First-principles data

When Ca2AlCrF10 (P-1) is calculated with HSE06, the calculated bandgap energy is 5.5 eV. When Bi substituting for S in CuCNS (P63mc) (1 in 8) is calculated with PBEsol (remark: doubtful), the net spin magnetisation per cell is 0.158 μB and the highest spin magnetic moment among all atomic sites is 0.016 μB. When the point defect I_S (site 1 of 3) in ordered In0.5Ga0.5S0.75Te0.25 (P3m1) (1 of 12 replaced) is calculated with r2SCAN+D3(BJ), the a is 3.883 Å, the c is 16.54 Å, the doped-site bond distance d_avg, averaged over the 3 nearest neighbours is 2.930 Å and the atomic volume change ΔΩ/Ω_0 is 2.544 %. When Y6In3O2 (I4/mmm) is calculated with r2SCAN+rVV10, the average volume per atom is 24 Å³ per atom. We ran MACE-MPA-0 (machine-learned potential) on Fe3Pt6Mn2Ni (C2/m) (remark: not the ground state) and found that its enthalpy of formation is -0.3 eV per atom. We ran MACE-MPA-0 (machine-learned potential) on LaAg4Al2 (100) (I4/mmm) (3.5 Å slab) and found that its surface energy σ is 0.9 J m-2. When the point defect Te_Hg (q = 0) (site 2 of 4) in Hg6SeTe5 (P2) (24-atom supercell, referenced to the pure elements) is calculated with HSE06 (remark: doubtful: it includes the strain energy of another functional's geometry), the ΔE_f is 1.8 eV. When BaMgF4 (010) (Cmcm) (14.4 Å slab) is calculated with PBEsol, the calculated E_g (direct) is 6.714 eV. Experiment gives bulk BaMgF4 (Cmc21) an optical gap of 9.5 eV (absorption onset from transmission and excitation spectra). When a (110)-oriented film of ScNi (thickness ≈ 9 Å, Pt substituted for the outermost Ni) is calculated with LDA, the D(E) averaged from about 0.2 eV below to about 0.2 eV above E_F is 0.677 states/eV per atom. When Mg2NiCu (Fm-3m) is calculated with MACE-MPA-0 (machine-learned potential), the average volume per atom is 15 Å³ per atom. When Zr6MnZn5 (Immm) is calculated with HSE12, the D(E) averaged from about 0.4 eV below to about 0.4 eV above E_F is 0.361 states/eV per atom. When Pd8Zn2Sb (C2/m) is calculated with PBEsol, the lowest zone-center optical phonon frequency (negative if imaginary) is 67.42 cm^-1.